Computed values

r²SCAN+rVV10 run on sodium lithium yttrium fluoride (NaLiY₂F₈) (Cmcm, No. 63) finished: volume per atom = 12 Å³/atom [observed: volume = 12.46 Å³/atom (293 K, diffraction)]
r2SCAN run on Ga₃Si₅P₂ (Pmm2, No. 25) finished: volume per atom = 21 Å³/atom
r²SCAN+rVV10 run on Rb2PtSe2 (Immm) finished: volume per atom = 29 Å³/atom
r²SCAN+rVV10 run on sodium hydrosulfide (R3m, No. 160) finished: volume per atom = 17 Å³/atom
r2SCAN run on molybdenum dichloride dioxide (Pna2₁, No. 33) finished: volume per atom = 22 Å³/atom
r²SCAN+rVV10 run on rubidium zinc telluride (Rb₂Zn₃Te₄) (C222, No. 21) finished: volume per atom = 32 Å³/atom
r2SCAN run on MoCrCoP3 (P63mc) finished: volume per atom = 13 Å³/atom
r²SCAN+rVV10 run on iron nickel phosphide (FeNiP₄) (P2₁, No. 4) finished: volume per atom = 13 Å³/atom
r²SCAN+rVV10 run on NH₄Na₂I₃ (Cm, No. 8) finished: volume per atom = 22 Å³/atom
r2SCAN run on Bi2CdSe3Cl2 (C2/m) finished: volume per atom = 27 Å³/atom
r²SCAN+rVV10 run on lithium telluride (LiTe) (Cmcm, No. 63) finished: volume per atom = 26 Å³/atom
PBEsol run on Y₃AsS₂ (P3̄m1, No. 164) finished: volume per atom = 21 Å³/atom